{"formula": "HfGeO₄", "sg": "Pc", "xc": "GW (G0W0 from PBE)", "calculated Eg^dir [eV]": 5.853}
{"formula": "AgTi₂", "sg": "I4/mmm", "xc": "DFT-LDA", "remark": "without LO-TO splitting", "highest optical phonon frequency at Γ [1/cm]": 301}
{"formula": "AlMn₂O₄", "sg": "Imma", "xc": "SCAN", "net spin moment [μB/atom]": 0.00}
{"formula": "ordered Ge₀.₅Si₀.₅O₂", "sg": "P2₁", "case": "-1.2% (100) biaxial strain", "xc": "GGA-PBE", "remark": "doubtful", "mean nearest-neighbour distance [angstrom]": 1.685, "smallest first-neighbour distance of germanium [angstrom]": 1.768, "longest center-to-vertex distance in the Ge coordination polyhedron [angstrom]": 1.781}
{"formula": "Ti₃NbO₈", "sg": "C2/m", "case": "uniaxial strain ∥ [100]: +2.4%", "xc": "MACE-MPA-0 (machine-learned potential)", "atomic volume [A^3/atom]": 11.2}
{"formula": "Ag₂YP₂", "sg": "I4/mmm", "xc": "LAK", "D(E) averaged from about 0.2 eV below to about 0.2 eV above EF [states/eV per atom]": 0.386}
{"formula": "cubic CsPbBr3", "sg": "Pm-3m", "xc": "GGA-PBEsol", "Poisson's ratio (Hill)": 0.318, "longitudinal sound velocity vl (polycrystalline) [km s⁻¹]": 2.627, "transverse wave speed cT in a polycrystalline solid [km s⁻¹]": 1.357, "Debye temperature from elastic constants [K]": 131.6}
{"formula": "SnTiO3", "sg": "Amm2", "case": "at 5 GPa", "xc": "r²SCAN", "atomic volume [A^3/atom]": 12.1}
{"formula": "SnRbCsBr₂Cl₄", "sg": "I4̄m2", "case": "under +1.5% shear between [100] and [001]", "xc": "GGA-PBE", "remark": "doubtful: the differences between the cells may be largely numerical noise or rounding", "mh* (harmonic average over directions) [m₀]": 1.574}
{"formula": "zinc-blende HfC", "sg": "F4̄3m", "xc": "rev-vdW-DF2", "atomic volume [A^3/atom]": 15.6}
{"formula": "Sb2Te3", "sg": "R-3m", "xc": "rev-vdW-DF2", "bulk modulus K [GPa]": 34, "experiment": "bulk modulus 44.8 GPa (single crystal)"}
{"formula": "θ-Al2O3", "sg": "C2/m", "case": "+1% biaxial strain in the (001) plane", "xc": "PET-OMAD-S+D3(BJ) (machine-learned potential)", "remark": "without LO-TO splitting", "highest optical phonon frequency at Γ [1/cm]": 822, "experiment": "unstrained Al2O3 (corundum, R-3c): highest zone-centre phonon 751 cm⁻¹ (ceramic, Raman backscattering)"}
{"formula": "anti-NiAs-type NbN", "xc": "WC", "atomic volume [A^3/atom]": 10.4, "experiment": "volume 10.55 Å³/atom (diffraction)"}
{"formula": "BiSbTe₃", "sg": "R3̄m", "case": "uniaxial strain ∥ [11̄00]: +1.5%", "xc": "PBE+D3(BJ)", "a [angstrom]": 4.375, "lattice parameter c [angstrom]": 59.71, "crystallographic density Dx [g/cm³]": 7.251, "mean nearest-neighbour distance [angstrom]": 3.073, "smallest first-neighbour distance of antimony [angstrom]": 3.019, "longest center-to-vertex distance in the Sb coordination polyhedron [angstrom]": 3.168}
{"formula": "MnAuAs", "sg": "P4/nmm", "case": "using the CuMnAs cell parameters", "xc": "GGA-PBE", "mean nearest-neighbour distance [angstrom]": 2.374, "mean Au-site bond distance (CN = 12) [angstrom]": 2.725}
{"formula": "In₅CdLi₆", "sg": "P3m1", "xc": "GGA-PBEsol", "a [angstrom]": 4.736, "lattice parameter c [angstrom]": 11.69, "crystallographic density Dx [g/cm³]": 5.328, "mean nearest-neighbour distance [angstrom]": 2.857}
{"formula": "PbRuSr₂O₆", "sg": "I4/m", "xc": "GGA-PBE", "D(E) averaged from about 0.2 eV below to about 0.2 eV above EF [states/eV per atom]": 0.181, "spin polarisation in the vicinity of the Fermi level [%]": -11.02, "maximum local spin moment [Bohr magnetons]": 1.735}
{"formula": "InAg₉AuGe", "sg": "Pm", "xc": "GGA-PBE", "D(E) averaged from about 0.4 eV below to about 0.4 eV above EF [states/eV per atom]": 0.297}
{"formula": "Ta₂SrLi₂Te₇", "sg": "I4/mmm", "xc": "GGA-PBEsol", "D(E) averaged from about 0.4 eV below to about 0.4 eV above EF [states/eV per atom]": 0.490}
{"formula": "Ti", "sg": "Fm3̄m", "xc": "DFT-LDA", "D(E) averaged from about 0.2 eV below to about 0.2 eV above EF [states/eV per atom]": 1.595, "mean Fermi velocity ⟨vF⟩ [10⁵ m/s]": 3.746, "G_VRH [GPa]": 33.31, "Young's modulus (Voigt–Reuss–Hill average) [GPa]": 91.57, "elastic stiffness constant C11 [GPa]": 141.0, "elastic stiffness constant C12 [GPa]": 111.8, "experiment": "Ti (α (hcp), P63/mmc): shear modulus 45.6 GPa (293 K); Ti (α, P63/mmc): Young's modulus 105 GPa (commercially pure)"}
{"formula": "corundum-type Ga₂O₃", "xc": "GFN1-xTB (tight binding)", "atomic volume [A^3/atom]": 10.4, "experiment": "Ga2O3 (C2/m): volume 10.44 Å³/atom (273 K, diffraction)"}
{"formula": "BiNi2GaO6", "sg": "R3", "xc": "PBE+U", "maximum local spin moment [Bohr magnetons]": 1.770}
{"formula": "Zn4SnSe5", "sg": "R-3m", "xc": "GGA-PBE", "E_f [eV atom⁻¹]": -0.41}
{"formula": "IrPS", "sg": "Pmn2₁", "xc": "DFT-LDA", "atomic volume [A^3/atom]": 15.3}